Computed values

| Formula | Symmetry | Case | Method | Calculated E_g^dir [eV] | experimental value |
|---|---|---|---|---|---|
| Hf8O13 | R-3 | - | HSEsol | 1.408 | - |
| Ba3ZrTi2O9 | P4/mmm | - | GGA-PBE | 1.969 | - |
| 24R-zinc(II) sulfide | - | uniaxially strained by +2% along [0001] | LDA | 1.839 | unstrained ZnS (zinc blende, F-43m): band gap 3.68 eV (direct, bulk) |
| Hg3Zn3SeTe5 | P3m1 | +1.5% biaxial strain in the (0001) plane | r²SCAN | 0.177 | - |
| WMoSe4 | P-6m2 | +1.6% (0001) biaxial strain, out-of-plane dimension fixed | vdW-DF | 1.194 | unstrained WMoSe4 (alloy, P63/mmc): smallest direct gap 1.6 eV (80 K, reflectance) |
| Cu2GaInO4 | P-3m1 | - | GGA-PBEsol | 0.981 | - |
| SrAl2ZrO6 | P4/mmm | - | r²SCAN | 2.734 | - |
| GaAl3N4 | P-43m | (001) plane strained biaxially by -1% | r²SCAN | 3.953 | Al0.75Ga0.25N (alloy, wurtzite, P63mc): band gap 5.25 eV (film, 300 K, deep-UV photoluminescence) |
| MgZnO2 | P-3m1 | uniaxially strained by -1.2% along [11-20] | HSE06@PBE | 3.775 | MgZnO2 (alloy, P63mc): band gap 4.5 eV (film) |
| Hf2ZrO6 | P-3m1 | - | LDA (VWN) | 3.533 | - |
| InGaS2 | P63mc | (0001) plane strained biaxially by +3% | LDA | 0.313 | - |
| NaClF2 | R-3m | - | GW (G0W0@PBE) | 7.480 | - |
| InI | Cmcm | - | r²SCAN | 1.617 | - |
| NaCl-type calcium monoselenide | - | - | HSE06@PBE | 4.126 | smallest direct gap 4.9 eV |
| In6P5As | C222 | -2.4% biaxial strain in the (001) plane | GGA-PBEsol | 0.416 | - |
| Ge3Sn3N8 | P-6 | (0001) plane strained biaxially by +2.4% | HSE06@PBE | 1.337 | - |